Simulation summary

Crystal & Symmetry & Case & Method & Remark & Result & lab value \\
\hline
Au$_{2}$Ti & I4/mmm & cadmium dopant on a gold site, substituted fraction x = 1/18 & LDA & - & density of states within about 0.4 eV of the Fermi level 0.874 states/eV per atom; spin polarisation near the Fermi level 12.14 %; net spin moment of the cell 2.356 μB; largest spin moment on one atom 0.248 μB & - \\
Ga$_{6}$P$_{5}$Sb & Cm & - & r2SCAN+rVV10 & - & volume 21.4 Å³/atom & - \\
Pb$_{7}$S$_{5}$Se$_{2}$(100) slab & P-1 & 8.2 Å thick film & HSE06 & - & ionization energy 5.08 eV & - \\
germanium ditelluride(001) slab & C2/c & 20.1 Å thick film & r2SCAN & - & electron affinity 5.04 eV & - \\
Mo$_{2}$WGe$_{3}$Si$_{3}$ & Cm & niobium dopant on a molybdenum site (next to 6 Ge and 4 Si), substituted fraction x = 1/6 & LDA & - & density of states within about 0.4 eV of the Fermi level 0.233 states/eV per atom & - \\
Bi3PS3 & P21/m & neutral Bi-on-P antisite, 28-atom cell, from the pure elements & HSE06 & doubtful: it includes the strain energy of another functional's geometry & defect formation energy 0.67 eV & - \\
Al$_{2}$CuCoRu$_{2}$(110) slab & P4/mmm & 4.1 Å thick film & MACE-MPA-0 (machine-learned potential) & - & surface energy 1.77 J/m2 & - \\
TiTaW6 & P4/mmm & Pb substituting for Ta, 1 in 4 & HISS & - & density of states within about 0.4 eV of the Fermi level 0.416 states/eV per atom & - \\
SnPtTe & Pca2$_{1}$ & - & BEEF-vdW & doubtful: it includes the strain energy of another functional's geometry & energy of formation -0.45 eV/atom & - \\
Ni$_{2}$CoFe$_{2}$(10-11) slab & R-3m & 8.6 Å thick film & r2SCAN & - & work function 4.57 eV & - \\
Ni$_{6}$GeTe$_{2}$ & I4mm & - & HSE06 & - & theoretical band gap 0.00 eV & - \\
CoSeCl & C2/m & - & r2SCANh & - & theoretical band gap 2.00 eV & - \\
half-Heusler NiTmSb & - & - & PET-OMat-S (machine-learned potential) & - & volume 20.7 Å³/atom & volume = 20.26 Å³/atom (diffraction) \\
GaZr$_{3}$N(110) slab & Cmcm & 12.9 Å thick film & LDA & - & work function 3.57 eV & - \\
Li$_{16}$AuCu$_{3}$ & I4/m & - & HSE06 & doubtful: it includes the strain energy of another functional's geometry & energy of formation -0.06 eV/atom & - \\
HfCuZn & P31m & Pd substituting for Cu (next to 6 Hf and 3 Zn), 1 in 9 & r2SCAN & - & lattice constant a 6.803 Å; lattice constant c 3.540 Å; mean distance from the doped site to its 9 nearest neighbours 2.698 Å; change in volume per atom 1.028 % & - \\
HgZn2SSe2 & I-4m2 & - & PBEsol & - & elastic constant C13 55.48 GPa; elastic constant C33 85.49 GPa; elastic constant C44 31.67 GPa; Poisson's ratio (Hill average) 0.339; longitudinal speed of sound in a polycrystal 3.921 km/s; transverse speed of sound in a polycrystal 1.935 km/s & - \\
Ta2Mo2S7Te & P3m1 & neutral Mo vacancy (site 1 of 2), 36-atom cell, from the pure elements & r2SCAN+D3(BJ) & - & defect formation energy 6.31 eV & - \\
HfTaS2Se2 & Cm & 2D slab, thickness 1 layer & r2SCAN+D3(BJ) & - & density of states within about 0.2 eV of the Fermi level 0.380 states/eV per atom & - \\
TiNi$_{3}$Y$_{2}$Ge$_{4}$ & C222 & - & PBEsol & - & density of states within about 0.4 eV of the Fermi level 0.508 states/eV per atom & - \\
Ni$_{5}$Cu$_{3}$Ru & Imm2 & - & PBEsol & - & bulk modulus 213 GPa & - \\
Li$_{2}$Rb$_{3}$I$_{5}$(010) slab & Immm & 6.1 Å thick film & HISS & - & electron affinity 1.62 eV & - \\
TiSiC$_{2}$(11-20) slab & P3m1 & 4.9 Å thick film & MACE-MPA-0+D3(BJ) (machine-learned potential) & - & surface energy 2.49 J/m2 & - \\
titanium diselenide & R-3m & 2D slab, 2-layer-thick film & r2SCAN+D3(BJ) & - & mean distance to the nearest neighbour 2.547 Å; height between the outermost atoms 9.310 Å; mean spacing of the layers 6.259 Å & - \\